| formula | symmetry | system | functional | remark | result | experiment |
|---|---|---|---|---|---|---|
| GeSi4 | R-3m | -1.5% strain applied along the [1-100] axis | GGA-PBE | - | E_strained − E_unstrained 2.229 meV/atom; uniaxial normal stress (compression negative) -2.273 GPa | - |
| GaScY6N8 | P2/m | - | r²SCAN | doubtful: it includes the strain energy of another functional's geometry | E_form -1.74 eV atom⁻¹ | - |
| HfGeW2O10 | Pmm2 | -2% (001) biaxial strain | SevenNet-l3i5 (machine-learned potential) | - | atomic volume 12.7 Å3/atom | - |
| Sn2ZnCdO6 | R3 | -0.5% (0001) biaxial strain | GGA-PBE | - | directional harmonic mean hole mass ⟨1/m_h*⟩⁻¹ 2.533 mₑ; E_strained − E_unstrained 0.659 meV/atom; average in-plane stress (tensile positive) -1.506 GPa | - |
| SnS2 | - | sheet | HSE | - | calculated energy gap 2.37 eV | - |
| Be2HgSeTe2 | I-4m2 | - | GGA-PBE | - | atomic volume 24.9 Å3/atom | - |
| AlGa2PAs2 | I-4m2 | - | GGA-PBE | - | C13 47.36 GPa; C33 109.0 GPa; C44 54.48 GPa; Hill-averaged Poisson ratio 0.236; empirically estimated Vickers hardness 6.558 GPa; isotropic aggregate V_P 5.447 km/s | - |
| OsK2H5Br | I4mm | - | GGA-PBE | not the ground state | atomic volume 18.3 Å3/atom | - |
| SnZrTe4 | I-4 | - | GGA-PBEsol | - | calculated density 5.586 g/cm^3; average nearest-neighbor distance 2.750 angstrom; length of lattice vector a 6.078 angstrom; lattice constant c 11.59 angstrom; average nearest-neighbor distance at the 2-coordinate Te site 2.766 angstrom | - |
| ZnMgO2 | P-3m1 | +2.4% strain applied along the [11-20] axis | GGA-PBEsol | without LO-TO splitting | ω_max(Γ) 633 cm-1 | - |
| TaSSe | P-6m2 | on the lattice of MoSSe | revTPSS | - | mean density of states in a window of roughly ±0.2 eV centred on E_F 0.912 states/eV per atom | - |
| Pb3Sn2Ge5 | I-4m2 | - | MACE-MPA-0 (machine-learned potential) | - | lowest ω_opt(Γ) (< 0 if imaginary) 27.43 cm-1 | - |
| Li2AgAl | F-43m | - | GGA-PBEsol | - | length of lattice vector a 6.244 angstrom; calculated density 4.059 g/cm^3; average nearest-neighbor distance 2.704 angstrom | a = 6.35 Å |
| ZnCoO3 | R-3 | +0.5% strain applied along the [0001] axis | GGA-PBEsol | - | largest atomic spin magnetic moment 0.657 μB; E_strained − E_unstrained 0.055 meV/atom; uniaxial normal stress (compression negative) 0.937 GPa | - |
| AlCo3YSi | P63/mmc | - | GGA-PBE | - | calculated energy gap 0.00 eV | - |
| Hg3Mg2Te5 | Imm2 | - | PW91 | doubtful: it includes the strain energy of another functional's geometry | E_form -0.44 eV atom⁻¹ | - |
| hexagonal YPdAl | P-62m | - | LDA | doubtful: it includes the strain energy of another functional's geometry | E_form -0.91 eV atom⁻¹ | - |
| GeSi5 | C2/m | +2% strain applied along the [010] axis | Tersoff (force field) | - | E_strained − E_unstrained 3.592 meV/atom; uniaxial normal stress (compression negative) 2.834 GPa | - |
| YScGa4N6 | Cm | - | MS2 | - | calculated lowest direct band-gap energy E_dir 2.833 eV | - |
| PtRuNi2Si4 | Pm | +0.8% biaxial strain in the (001) plane | GGA-PBE | - | mean density of states in a window of roughly ±0.2 eV centred on E_F 0.311 states/eV per atom; E_strained − E_unstrained 1.492 meV/atom; average in-plane stress (tensile positive) 2.207 GPa | - |
| chalcopyrite magnesium silicon nitride | - | - | LDA | - | E_form -1.50 eV atom⁻¹ | - |
| Sr2SbCl | P4/mmm | - | SevenNet-l3i5 (machine-learned potential) | - | atomic volume 34.7 Å3/atom | - |
| cadmium(II) oxide | F-43m | - | GGA-PBEsol | - | atomic volume 16.3 Å3/atom | CdO (Fm-3m): volume = 12.94 Å³/atom (diffraction) |
| PbSi | F-43m | - | RPBE | doubtful: it includes the strain energy of another functional's geometry | relative energy vs. the I-4m2 polymorph -182.8 meV/atom | - |